According to r²SCAN, AlN3Sc2 (space group #156) (no spin) has a ΔH_f of -1.92 eV/atom. At the r²SCAN level, Ag3Ca (space group #63) shows a crystal density of 7.01 g/cc, a cohesive energy of 2.88 eV/atom and a density of states at the Fermi level of 0.333 per eV per atom. According to r2SCAN+rVV10, PtTe5TiY (space group #36) has a magnetization M of 0.00 μB/atom. According to r²SCAN, NiAs-type cobalt monoantimonide has a shear modulus of 76 GPa and a modulus of elasticity of 185 GPa. At the r²SCAN level, Al9CaSn5 (space group #143) shows an atomic volume of 24.1 Å³/atom. According to r²SCAN, O5WZn2 (space group #7) has a crystal density of 6.82 g/cc, a signed distance to the hull of all other phases (positive above) of 61 meV/atom and a cohesive energy of 5.09 eV/atom. At the r²SCAN level, MnFe4N5 (space group I4/m) shows a shear modulus of 103 GPa and a modulus of elasticity of 258 GPa. According to r2SCAN+U+rVV10, Cu4O5Pt (space group #84) has a shear modulus of 36.4 GPa and a modulus of elasticity of 102 GPa. At the r²SCAN level, the (114) face of BC2LiO6 (space group #122) shows a γ_surf of 0.03 J m-2. At the r²SCAN level, Dy2Eu3Si3 (space group #123) shows an atomic volume of 29.3 Å³/atom. According to r2SCAN+rVV10, Bi3ScSn2 (space group #6) has a magnetization M of 0.00 μB/atom. At the r²SCAN level, CaS4Sc2 (space group #62) shows a crystal density of 2.95 g/cc, a signed distance to the hull of all other phases (positive above) of -4 meV/atom and a cohesive energy of 5.41 eV/atom. According to r²SCAN, InSbO4 (indium antimonate) (space group #109) (no spin) has an atomic volume of 12.3 Å³/atom. According to r²SCAN, Mo2N (dimolybdenum nitride) (space group #227) has an atomic volume of 12.0 Å³/atom. In experiments on Mo2N (I41/amd), the volume is 11.76 Å³/atom (diffraction). At the r²SCAN level, Y3CuO5 (space group P21/m) shows a ΔH_f of -3.25 eV/atom. At the r²SCAN level, Fe4GeSi4 (space group P4mm) shows a ΔH_f of -0.18 eV/atom. According to r2SCAN+U, As2Ni5O12 (space group #5) has a shear modulus of 61 GPa and a modulus of elasticity of 155 GPa. According to the RPA on a reaction (on r2SCAN's orbitals, with some energies from r2SCAN+U), MgCrF5 (space group C2/c) (remark: from its rivals) has a RPA average voltage vs. Li down to 1.5 V of 2.47 V. At the G0W0 with spin-orbit coupling level, ordered Ge0.625Si0.375O2 (space group #152) shows a calculated bandgap of 7.72 eV. At the r2SCAN+rVV10 level, Ag2CuO(SeO3) (space group P-1) shows an atomic volume of 13.6 Å³/atom. At the r²SCAN level, Cu2Be2O5 (space group Pca21) shows an atomic volume of 9.1 Å³/atom. At the rev-vdW-DF2 level, Bi4PoSeTe4 (space group #6) shows a magnetization M of 0.00 μB/atom. According to r²SCAN, AuLuTe2 (space group #166) has a ΔH_f of -0.89 eV/atom. At the r2SCANh level, O4SiV2 (space group #227) shows a magnetization M of 0.00 μB/atom.